First-principles data

Task: estimate the PBE result for Li2VSe2 in P-4m2.
Answer: total magnetic moment per atom 0.60 μ_B/atom

In the lab, FeNi (alloy, Fm-3m) shows a saturation moment per atom of 1.64 μB (magnetic induction).
Task: estimate the PBEsol result for intermetallic FeNi in R-3m, #166.
Answer: total magnetic moment per atom 1.57 μ_B/atom

Q: What does RPBE give for Mn1 O3 Sb1 in R3m, #160 (-1% biaxial strain parallel to (0001))?
A: The total magnetic moment per atom is 0.80 μ_B/atom.

Q: What does PBE give for intermetallic CoCuAl in Pm, #6 (external pressure of 5 GPa)?
A: The total magnetic moment per atom is 0.17 μ_B/atom.